First-principles data

formula & symmetry & case & lab value & functional & remark & result \\
\hline
α-molybdenum diboride & - & -3% equibiaxial strain in (0001) & - & DFT (PBEsol) & without LO-TO splitting & top zone-centre optical mode 974 1/cm \\
TeSO6 & R-3 & at 3 GPa & - & GW (G0W0@PBEsol) & - & theoretical band gap 2.9 eV \\
niobium phosphide (NbP) & P$\bar{6}$m2, no. 187 & - & - & PET-OMat-S (machine-learned potential) & - & VRH shear modulus G 116.0 GPa; Young's modulus (Voigt–Reuss–Hill average) 287.4 GPa; elastic stiffness c11 266.1 GPa; elastic stiffness c12 117.0 GPa; elastic stiffness c13 123.5 GPa; elastic stiffness c33 434.1 GPa \\
ordered Ga$_{0.5}$Al$_{0.5}$Ru & Fm$\bar{3}$m, no. 225 & - & - & DFT (PBE) & - & DOS within ~0.2 eV of E$_{F}$ 0.822 states/eV per atom; mean Fermi speed 5.050 10⁵ m/s \\
ordered Hf$_{0.5}$Zr$_{0.5}$O$_{2}$ & P$\bar{4}$m2, no. 115 & -1.5% equibiaxial strain in (001) & - & HSE06@PBE & - & theoretical minimum vertical band gap 6.507 eV \\
Na4SeSO8 & F222 & -3.6% uniaxial strain along [100], other dimensions held & - & r2SCAN meta-GGA & - & avg. NN distance r$_{NN}$ 1.772 Å; distance from sodium to the closest atom in its first coordination shell 2.274 Å; first-shell Na bond distance (max.) 2.544 Å \\
FeCoNi & P3m1 & +1.5% biaxial strain in the (0001) plane & unstrained Fe0.3333Co0.3333Ni0.3333 (alloy, Fm-3m): saturation moment per atom 1.7 μB (5 K, SQUID magnetometry) & DFT-LDA & - & total magnetic moment per atom 1.6 μ_B/atom \\
tantalum diselenide (TaSe$_{2}$) & - & free-standing 2D crystal, biaxial in-plane strain ε = -1.2% & - & DFT (PBE) & - & theoretical band gap 0.0 eV \\
ordered Mg$_{0.5}$Cd$_{0.5}$Al$_{2}$O$_{4}$ & F$\bar{4}$3m, no. 216 & (001)-plane biaxial strain: +3%, cell clamped out of plane & - & SevenNet-0 (machine-learned potential) & - & elastic strain energy 20.31 meV atom⁻¹; direction-averaged in-plane stress σ$_{ip}$ (positive for tension) 9.960 GPa \\
CuH$_{2}$OCl & Cmcm, no. 63 & - & - & MACE-MPA-0+D3(BJ) (machine-learned potential) & - & volume 12 Å³/atom \\
Cu$_{3}$AsS$_{4}$ & Pmn2$_{1}$, no. 31 & +0.5% equibiaxial strain in (001) & unstrained Cu3AsS4 (Pmn21): volume 18.27 Å³/atom (diffraction) & DFT (PBE) & - & volume 19 Å³/atom \\
NbZrN$_{2}$ & P$\bar{3}$m1, no. 164 & - & - & PET-OMat-S (machine-learned potential) & - & lowest zone-centre optic mode frequency (negative when imaginary) 134.3 1/cm \\
AlIn$_{5}$P$_{6}$ & P$\bar{4}$m2, no. 115 & uniaxial [001] strain of -1.2% & - & MACE-MPA-0 (machine-learned potential) & - & volume 26 Å³/atom \\
AsSbSe3 & Pnma & - & - & r2SCAN0 & - & theoretical band gap 1.7 eV \\
Al$_{5}$Y$_{3}$N$_{8}$ & Cm, no. 8 & - & - & DFT-LDA & - & theoretical band gap 1.8 eV \\
ordered Hf$_{0.5}$Zr$_{0.25}$Ti$_{0.25}$O$_{2}$ & I$\bar{4}$2m, no. 121 & +2% [110] uniaxial strain, lateral dimensions fixed & - & DFT (PBEsol) & - & reciprocal of the direction-averaged inverse hole effective mass 1.619 m_0; elastic strain energy 3.408 meV atom⁻¹; uniaxial stress σ (positive in tension) 5.545 GPa \\
GaBAsSb & R3m, no. 160 & - & - & DFT (PBE) & - & elastic stiffness c13 27.76 GPa; elastic stiffness c33 175.4 GPa; elastic stiffness c44 46.61 GPa; Hill-averaged Poisson ratio 0.202; Vickers hardness H$_{V}$ from an empirical formula 8.336 GPa; longitudinal wave speed c$_{L}$ in a polycrystal 5.201 km/s \\
V2Se3Te & - & sheet, +1.2% biaxial strain in its plane & - & r2SCAN meta-GGA & - & total magnetic moment per atom 0.3 μ_B/atom \\
AlGa$_{2}$As$_{3}$ & P3m1, no. 156 & (0001)-plane biaxial strain: +3%, cell clamped out of plane & - & GFN1-xTB (tight binding) & - & elastic strain energy 16.16 meV atom⁻¹; direction-averaged in-plane stress σ$_{ip}$ (positive for tension) 3.542 GPa \\
SnTi$_{2}$WS$_{8}$ & C2/m, no. 12 & uniaxial [001] strain of +2% & - & PET-MAD-S 1.6 (machine-learned potential) & - & volume 21 Å³/atom \\
ZrSi$_{5}$C$_{6}$ & P3m1, no. 156 & - & - & GFN1-xTB (tight binding) & - & elastic stiffness c44 -58.75 GPa \\
PdNiSi & F$\bar{4}$3m, no. 216 & - & - & DFT (PBEsol) & - & volume 14 Å³/atom \\
SnGeO4 & Cmmm & +1% biaxial strain in the (001) plane & - & DFT (PBEsol) & without LO-TO splitting & top zone-centre optical mode 755 1/cm \\
orthorhombic SiSe2 & Ibam & +3% biaxial strain in the (100) plane & - & r2SCAN+D3(BJ) & - & out-of-plane strain normal to (100) -1.991 % \\
hexagonal niobium disilicide & - & - & volume 14.60 Å³/atom (diffraction) & DFT (PBEsol) & - & volume 14 Å³/atom \\
CuRb$_{5}$Se$_{3}$ & P$\bar{6}$2m, no. 189 & +1% equibiaxial strain in (11$\bar{2}$0) & - & r2SCAN meta-GGA & doubtful & reciprocal of the direction-averaged inverse hole effective mass 3.010 m_0 \\
gallium telluride (GaTe) & - & free-standing 2D crystal, cell parameters taken from GaSe & - & DFT (PBEsol) & - & ionisation energy 4.4 eV \\
ordered Hf$_{0.75}$Zr$_{0.25}$O$_{2}$ & P$\bar{4}$2m, no. 111 & +1% [001] uniaxial strain, lateral dimensions fixed & - & DFT (PBE) & - & avg. NN distance r$_{NN}$ 2.060 Å; distance from oxygen to the closest atom in its first coordination shell 2.054 Å; first-shell O bond distance (max.) 2.081 Å \\
PdPt$_{3}$Ge$_{4}$ & Pm, no. 6 & - & - & AM05 & doubtful: it includes the strain energy of another functional's geometry & formation enthalpy -0.5 eV per atom \\
HfZrTiSe6 & P3m1 & - & - & PBE+D3(BJ) & doubtful & DOS within ~0.2 eV of E$_{F}$ 0.170 states/eV per atom \\
Pb$_{3}$Sn$_{3}$C$_{4}$Ge$_{2}$ & P3m1, no. 156 & - & - & DFT-LDA & doubtful: it includes the strain energy of another functional's geometry & formation enthalpy 1.0 eV per atom \\
TiHf$_{2}$SiO$_{8}$ & I$\bar{4}$m2, no. 119 & uniaxial [110] strain of -1.2% & - & HSE03 & - & theoretical band gap 5.3 eV \\